Calculated properties

[DFT (PBEsol)] high quartz (SiO2), (10-10) plane strained biaxially by -1.5% (remark: doubtful): hole mass (harmonic mean over directions) = 2.473 m_e
[DFT-LDA] tetragonal PbSiC2 (space group #115): hole mass (harmonic mean over directions) = 0.286 m_e
[DFT (PBEsol)] monoclinic Si2GeN4 (space group #11), +2% uniaxial deformation along [100]: hole mass (harmonic mean over directions) = 1.150 m_e
[DFT (PBE)] tetragonal Na3AsS4 (space group #114): hole mass (harmonic mean over directions) = 1.052 m_e
[r2SCAN meta-GGA] 2H-WSe2 (space group #194): hole mass (harmonic mean over directions) = 0.836 m_e [observed: WSe2 (monolayer, P63/mmc): hole mass = 0.45 m_e (monolayer, temperature dependence of Shubnikov-de Haas oscillation amplitude)]
[PBE+D3] hexagonal Al6N5P (space group #187): hole mass (harmonic mean over directions) = 1.602 m_e
[PBE+D3(BJ)] WMoS3Se (space group Cm), +3% biaxial strain in the (100) plane, other dimensions held: hole mass (harmonic mean over directions) = 0.663 m_e, energy relative to the unstrained cell = 25.93 meV/atom, mean in-plane stress, positive in tension = 7.489 GPa
[DFT (PBE)] trigonal Cu2InGaO4 (space group #164), +1% uniaxial deformation along [0001] (remark: doubtful): hole mass (harmonic mean over directions) = 2.371 m_e